First-principles data

When KZn₃Sb₂As (P4/nmm) is calculated with r2SCAN+rVV10, the crystal density is 5.39 g/cm^3, the cohesive energy (E_coh) is 2.34 eV/atom and the D(E_F) is 0.221 per eV per atom.
When Ba₂CaMg₃P₄ (P4̄m2) is calculated with HSEsol, the cell volume per atom is 24.7 A^3/atom.
When TiRh₆B₃ (P6₃mc) is calculated with r2SCAN, the cell volume per atom is 11.8 A^3/atom.
We ran PBE on Sc₂IrPd (Fm3̄m) and found that its magnetization M is 0.00 Bohr magnetons per atom.
We ran r2SCAN on calcium tungstate (I4₁/amd) and found that its crystal density is 5.30 g/cm^3 and its cohesive energy (E_coh) is 6.37 eV/atom. In experiments on CaWO4 (scheelite, I41/a), the density is 6.1 g/cm³ (synthetic).
We ran HSE06 on HgInAlTe4 (I-4) and found that its theoretical bandgap energy is 1.76 eV.
When YRhIrSi2 (P4/nmm) is calculated with PBE, the enthalpy of formation is -1.10 eV/atom.
We ran r2SCAN on V3SiN (Cmcm) and found that its magnetization M is 0.00 Bohr magnetons per atom.
When Ba₂CaI₃Br₃ (P3) is calculated with r2SCAN+rVV10, the cell volume per atom is 35.2 A^3/atom.
When magnesium diboride (I4₁/amd) is calculated with r2SCAN, the B_0 is 160 GPa. Experimentally, MgB2 (P6/mmm) has a bulk modulus of 142.5 GPa (ceramic, resonant ultrasound spectroscopy).
We ran r2SCAN on Li₈GaGe (R3̄m) and found that its enthalpy of formation is -0.26 eV/atom.
We ran r2SCAN on Cs₂NaInH₆ (Fm3̄m) and found that its enthalpy of formation is -0.21 eV/atom.
We ran r2SCAN+rVV10 on Tb₃TiBi₅ (Pbcm) and found that its crystal density is 10.01 g/cm^3, its energy above the convex hull of competing phases is 139 meV atom⁻¹ and its D(E_F) is 0.49 per eV per atom.
We ran r2SCAN on Ba₄Fe₃HfO₁₂ (Im3̄) and found that its enthalpy of formation is -2.56 eV/atom.
We ran HSE06 on KAgSe (P4/nmm) and found that its theoretical min. direct gap is 1.43 eV.
When KAu₃Sn₂ (C2/m) is calculated with r2SCAN, the crystal density is 8.95 g/cm^3, the energy above the convex hull of competing phases is 18 meV atom⁻¹, the cohesive energy (E_coh) is 3.20 eV/atom and the D(E_F) is 0.24 per eV per atom.
When EuCu2Sb2 (P4/nmm) is calculated with r2SCAN, the shear modulus G is 19 GPa and the Young's modulus of elasticity is 53 GPa.
We ran r2SCANh on Ba₂TiSnO₆ (Fm3̄m) and found that its theoretical bandgap energy is 4.36 eV.
When MnGeO3 (R3c) is calculated with r2SCAN+U, the magnetization M is 0.00 Bohr magnetons per atom.
We ran HSE06 on CsCr₃O₈ (P3̄m1) and found that its maximum on-site magnetic moment is 2.36 μB, its saturation magnetisation μ_0M_s is 0.00 T and its E(lowest non-FM order) − E(FM) is -9 meV per magnetic atom.
When TiTe (P63/mmc) is calculated with r2SCAN (remark: the magnetic order is undecided), the maximum on-site magnetic moment is 1.33 μB, the saturation magnetisation μ_0M_s is 0.00 T and the spin polarization ratio at the Fermi energy (absolute value) is 0.0 %.
We ran r2SCAN+U on perovskite potassium nickel trifluoride (Pm3̄m) and found that its crystal density is 3.97 g/cm^3 and its energy above the convex hull of competing phases is -23 meV atom⁻¹. When it is measured, the density is 3.986 g/cm³ (cubic perovskite, 298 K, X-ray density).
We ran PBE on boron trioxide (C2) and found that its cell volume per atom is 28.6 A^3/atom. As measured, B2O3 (P3121) has a volume of 9.05 Å³/atom (diffraction).
We ran r2SCAN+rVV10 on TlPrAg₂Te₃ (R3m) and found that its enthalpy of formation is -0.71 eV/atom.
When Rb₄NiO₅ (P1̄) is calculated with r2SCAN+U, the crystal density is 3.81 g/cm^3 and the energy above the convex hull of competing phases is 54 meV atom⁻¹.
We ran PBE on CaFe₄B₄ (P4₂/n) and found that its theoretical bandgap energy is 0.00 eV.
We ran r2SCAN+U on MnF2 (Fd-3m) and found that its theoretical min. direct gap is 4.55 eV. When MnF2 (rutile, P42/mnm) is measured, the band gap is 9.0 eV.
We ran r2SCAN on CeNi₂Sn₂ (P4/nmm) and found that its enthalpy of formation is -0.54 eV/atom.
We ran PBE on potassium hexahydridosilicate (Fm3̄m) and found that its crystal density is 1.53 g/cm^3, its energy above the convex hull of competing phases is -55 meV atom⁻¹ and its cohesive energy (E_coh) is 2.39 eV/atom.
We ran r2SCAN on LiAg2Se2 (P-3m1) and found that its enthalpy of formation is -0.42 eV/atom.
We ran r2SCAN on MgBeSi2N4 (Pmn21) and found that its crystal density is 3.22 g/cm^3, its energy above the convex hull of competing phases is 64 meV atom⁻¹ and its cohesive energy (E_coh) is 5.57 eV/atom.
When V₂BeB (Amm2) is calculated with r2SCAN, the enthalpy of formation is -0.50 eV/atom.